First-principles data

## monoclinic Hf$_4$CN$_3$ (C2/m)
GGA-PBE results
V/N: 11.9 Å3/atom

## SrSi2 (P4332)
PBE+D3 results
remark: doubtful: it includes the strain energy of another functional's geometry
ΔE$_f$: -0.36 eV/atom
measured: SrSi2 (I41/amd): formation enthalpy = -120.9 kJ/mol (298 K, Knudsen effusion mass spectrometry and weight loss)

## trigonal MgZn$_3$O$_4$(11$\bar{2}$0) slab (P3m1), 6.6 Å film
HSE06@PBE results
theoretical minimum direct band gap: 3.492 eV
measured: Mg0.25Zn0.75O (alloy, wurtzite, P63mc): band gap = 3.8 eV (film, 300 K, optical absorption)

## wurtzite zinc(II) oxide(10$\bar{1}$0) slab (P6$_3$mc), 11.4 Å film
PW91 results
specific surface energy: 1.07 J/m2